{"formula": "HfZr3V4N4", "sg": "I4mm", "xc": "PBEsol", "volume [Å³ per atom]": 12.4}
{"formula": "2H-WSe2", "case": "uniaxial strain ε = -0.5% along [11-20]", "xc": "PBEsol on HSE06 bands+SOC", "remark": "doubtful", "electron mobility at 300 K (mean over directions) [cm²/(V s)]": 215.7, "electron mobility at 300 K (along the stress) [cm²/(V s)]": 216.0, "electron mobility at 300 K (across the stress, on average) [cm²/(V s)]": 215.5, "measured": "unstrained WSe2 (P63/mmc): electron mobility = 100 cm²/(V s)"}
{"formula": "B19 TiPd", "sg": "Pmma", "xc": "r2SCAN", "volume [Å³ per atom]": 15.4, "measured": "TiPd (Pm-3m): volume = 16.08 Å³/atom (diffraction)"}
{"formula": "ZrVB4", "sg": "P6/mmm", "xc": "PBEsol", "resistivity times mean free path, ρλ (along c) [10⁻¹⁶ Ω m²]": 11.61}
{"formula": "CdNbNi2", "sg": "P4/mmm", "xc": "r2SCAN", "calculated band gap [eV]": 0.00}
{"formula": "Sc3TaN4", "sg": "Cmmm", "xc": "PBEsol", "phonon-limited resistivity at 300 K [μΩ cm]": 15.6}
{"formula": "Fr2AgInCl6", "sg": "Fm-3m", "xc": "PBEsol+SOC", "remark": "doubtful", "hole mass (harmonic mean over directions) [m_e]": 0.688}
{"formula": "Sn2BiSbSe5", "sg": "R3m", "xc": "r2SCAN+rVV10", "remark": "without LO-TO splitting", "highest zone-center phonon [cm⁻¹]": 199}
{"formula": "Al3P2As", "sg": "C222", "case": "at a pressure of 3 GPa", "xc": "r2SCAN", "longest distance from P to its first shell of neighbours [Å]": 2.360, "change in volume [%]": -3.208}
{"formula": "In2Ga3N5", "sg": "I-4m2", "xc": "BEEF-vdW", "hole mass (harmonic mean over directions) [m_e]": 0.148}
{"formula": "Cs2SrMgBr6", "sg": "Fm-3m", "xc": "MACE-MPA-0 (machine-learned potential)", "remark": "without LO-TO splitting", "highest zone-center phonon [cm⁻¹]": 193}
{"formula": "NiPd2In3", "sg": "P-3m1", "xc": "HSE12s", "density of states within about 0.2 eV of the Fermi level [states/eV per atom]": 0.247, "shear modulus (Hill average) [GPa]": 36.21, "Young's modulus (Hill average) [GPa]": 99.46, "elastic constant C11 [GPa]": 193.1, "elastic constant C12 [GPa]": 104.4, "elastic constant C13 [GPa]": 91.11}